{"formula": "HfS8Sn2Zr", "sg": "Pm, monoclinic", "case": "two-dimensional structure, 1L", "xc": "r²SCAN+D3(BJ)", "CBM depth below vacuum [eV]": 5.3}
{"formula": "CoPd2Ni3", "sg": "Amm2", "case": "(010) surface, 3.7 Å film", "xc": "EAM (force field)", "surface energy γ [J m⁻²]": 1.8}
{"formula": "RhCo", "sg": "P-6m2", "xc": "DFT-PBE", "ΔHf [eV atom⁻¹]": 0.0}
{"formula": "HfMoN2(11-20) surface", "sg": "P-6m2, hexagonal", "case": "t_film = 7.4 Å", "xc": "PET-OMat-S (machine-learned potential)", "surface energy γ [J m⁻²]": 1.1}
{"formula": "hafnium titanate(100) surface", "sg": "P-42_1m, tetragonal", "case": "t_film = 9.5 Å", "xc": "SevenNet-0 (machine-learned potential)", "surface energy γ [J m⁻²]": 0.9}
{"formula": "In5P3Sb2(100) surface", "sg": "I-4m2, tetragonal", "case": "t_film = 8.7 Å", "xc": "DFT-PBEsol", "⟨dNN⟩ [Å]": 2.592, "slab thickness between the outermost nuclei [Å]": 7.992, "shortest interatomic distance d_min [Å]": 2.511}
{"formula": "wurtzite aluminum nitride", "xc": "DFT-PBE", "GH [GPa]": 120.4, "VRH-averaged elastic modulus E [GPa]": 299.0, "elastic stiffness c11 [GPa]": 372.4, "elastic stiffness c12 [GPa]": 127.1, "elastic stiffness c13 [GPa]": 97.15, "elastic stiffness c33 [GPa]": 352.1, "experiment": "shear modulus = 131 GPa (ceramic, average over several tests, plate impact tests), Young's modulus = 308 GPa (298 K), C11 = 410.5 GPa (single crystal, ultrasonic pulse-echo), C12 = 140 GPa, C13 = 98.9 GPa (single crystal, 300 K), C33 = 390 GPa"}
{"formula": "nickeline (nickel arsenide)", "sg": "P6_3/mmc, hexagonal", "case": "(10-10)-oriented surface, t_film = 12.7 Å", "xc": "DFT-PBE", "surface energy γ [J m⁻²]": 0.8}